Simulation summary

Ruthenium at the gallium position (site 2 of 2) in rhombohedral In5Ga2P7 (space group R3m) (1/6 substitution) was studied in r2SCAN meta-GGA, where its lattice constant a equals 4.085 Å, its lattice constant c equals 70.00 Å, its mean distance from the doped site to its 4 nearest neighbours equals 2.310 Å and its change in volume per atom equals -0.409 %.
Gold at the nickel position (site 1 of 2) in trigonal Co7PdNi2 (space group P3m1) (Au doping level: 25%) was studied in r2SCAN meta-GGA, where its lattice constant a equals 2.555 Å, its lattice constant c equals 20.57 Å, its mean distance from the doped site to its 12 nearest neighbours equals 2.678 Å and its change in volume per atom equals 3.974 %.
Within r2SCAN meta-GGA, lead at the sodium position (site 2 of 2) in rhombohedral Na3Sn2F6Cl (space group R-3c) (1/6 substitution) is found to have a lattice constant a of 5.859 Å, a lattice constant c of 42.32 Å, a mean distance from the doped site to its 6 nearest neighbours of 2.624 Å and a change in volume per atom of 1.995 %.
Within r2SCAN meta-GGA, tetragonal TaPd (space group P4/nmm) is found to have a lattice constant a of 3.291 Å, a lattice constant c of 6.076 Å, a density of 14.50 g/cm³, a mean distance to the nearest neighbour of 2.698 Å and a mean distance from Ta to its 14 nearest neighbours of 2.978 Å.
Sodium at the nickel position in L12 PtNi3 (1/24 substitution) was studied in r2SCAN meta-GGA, where its lattice constant a equals 3.642 Å, its mean distance from the doped site to its 12 nearest neighbours equals 2.645 Å and its change in volume per atom equals 1.588 %.
monoclinic ordered Y3Sc0.5Al0.5N4 (space group P2/m) was studied in r2SCAN meta-GGA, where its lattice constant a equals 5.856 Å, its lattice constant b equals 3.361 Å and its lattice constant c equals 11.11 Å.
Y substituting for La in orthorhombic LaGaO3 (space group Pnma) (1 in 8) was studied in r2SCAN meta-GGA, where its lattice constant a equals 5.507 Å, its lattice constant b equals 7.769 Å, its lattice constant c equals 5.492 Å, its mean distance from the doped site to its 8 nearest neighbours equals 2.485 Å and its change in volume per atom equals -0.634 %.
triclinic Ga7HgP4As4 (space group P1) (pair in the far arrangement) was studied in r2SCAN meta-GGA, where its lattice constant a equals 9.634 Å, its lattice constant b equals 9.637 Å, its lattice constant c equals 9.634 Å and its shortest distance between the two Hg atoms equals 5.722 Å.
Selenium at the tellurium position (site 3 of 8) in monoclinic ordered Cd0.125Hg0.875Te (space group Cm) (1/24 substitution) was studied in r2SCAN meta-GGA, where its lattice constant a equals 8.029 Å, its lattice constant b equals 4.636 Å, its lattice constant c equals 30.40 Å, its mean distance from the doped site to its 4 nearest neighbours equals 2.715 Å and its change in volume per atom equals -0.730 %.
Within r2SCAN meta-GGA, silver at the platinum position in A15 Ti3Pt (1/8 substitution) is found to have a lattice constant a of 5.034 Å, a mean distance from the doped site to its 12 nearest neighbours of 2.859 Å and a change in volume per atom of 0.724 %.
monoclinic Sr2Y2O5 (space group C2/m) was studied in r2SCAN meta-GGA (remark: doubtful: two programs disagree under PBEsol), where its lattice constant a equals 12.09 Å.
Within r2SCAN meta-GGA, selenium at the iodine position in monoclinic CsH2SI (space group P21/m) (1/6 substitution) is found to have a lattice constant a of 5.544 Å, a lattice constant b of 10.63 Å, a lattice constant c of 5.828 Å, a mean distance from the doped site to its 2 nearest neighbours of 2.469 Å and a change in volume per atom of -1.852 %.
When In3Se4 (R-3m) is measured, a = 3.964, c = 39.59 Å (layered rhombohedral). Within r²SCAN+D3(BJ), rhombohedral In3Se4 (space group R-3m) is found to have a lattice constant a of 3.995 Å and a lattice constant c of 38.28 Å.
orthorhombic Cs2PdTe2 (space group Pbam) was studied in r2SCAN meta-GGA, where its lattice constant a equals 7.002 Å, its lattice constant b equals 13.43 Å and its lattice constant c equals 4.099 Å.
Within r2SCAN meta-GGA, orthorhombic Cr5Al (space group Cmmm) (remark: doubtful) is found to have a lattice constant a of 4.220 Å, a lattice constant b of 12.64 Å and a lattice constant c of 2.994 Å.
Sulfur at the oxygen position (3-fold site) in orthorhombic SrCuO2 (1/16 substitution) was studied in r2SCAN meta-GGA, where its lattice constant a equals 3.631 Å, its lattice constant b equals 16.24 Å, its lattice constant c equals 4.021 Å, its mean distance from the doped site to its 3 nearest neighbours equals 2.108 Å and its change in volume per atom equals 3.992 %.
Within r²SCAN+rVV10, Se substituting for Te (site 1 of 6) in TiMo3S2Te6 (space group P3m1) (1 in 24) is found to have a lattice constant a of 3.470 Å, a lattice constant c of 27.37 Å, a mean distance from the doped site to its 3 nearest neighbours of 2.512 Å and a change in volume per atom of -0.478 %.
monoclinic Sr2ZnPBi (space group P21/m) was studied in HSE06 hybrid DFT, where its lattice constant a equals 7.705 Å, its lattice constant b equals 4.498 Å, its lattice constant c equals 9.446 Å, its density equals 5.096 g/cm³, its mean distance to the nearest neighbour equals 2.649 Å and its β of the conventional cell equals 106.9 °.
Hg substituting for Ga in ScPtGa (space group P31m) (1 in 9) was studied in r2SCAN meta-GGA, where its lattice constant a equals 7.241 Å, its lattice constant c equals 3.474 Å, its mean distance from the doped site to its 10 nearest neighbours equals 2.951 Å and its change in volume per atom equals 1.268 %.
Experiment gives Rh2CoSb (I4/mmm) a = 4.039, c = 7.105 Å (tetragonal D022 Heusler, single crystal, diffraction). Rh2CoSb (space group I4/mmm) was studied in r2SCAN meta-GGA, where its lattice constant a equals 4.025 Å and its lattice constant c equals 7.194 Å.
Within DFT (PBEsol), Ce2Pd4CuGa3 (space group P-4m2) is found to have a lattice constant a of 4.038 Å, a lattice constant c of 11.05 Å, a density of 9.021 g/cm³, a mean distance to the nearest neighbour of 2.613 Å and a mean distance from Cu to its 8 nearest neighbours of 2.707 Å.
Within r2SCAN meta-GGA, arsenic at the germanium position in tetragonal VWGeSi3 (space group P4mm) (1/4 substitution) is found to have a lattice constant a of 3.202 Å, a lattice constant c of 7.861 Å, a mean distance from the doped site to its 10 nearest neighbours of 2.667 Å and a change in volume per atom of 0.039 %.
Phosphorus at the silicon position in monoclinic La4SiAs2Se (space group P2/m) (P doping level: 12.5%) was studied in r2SCAN meta-GGA, where its lattice constant a equals 7.578 Å, its lattice constant b equals 4.374 Å, its lattice constant c equals 7.585 Å, its mean distance from the doped site to its 6 nearest neighbours equals 3.066 Å and its change in volume per atom equals -0.289 %.
Within r2SCAN meta-GGA, La12Y3Sc (space group P4/mmm) is found to have a lattice constant a of 5.214 Å and a lattice constant c of 20.96 Å.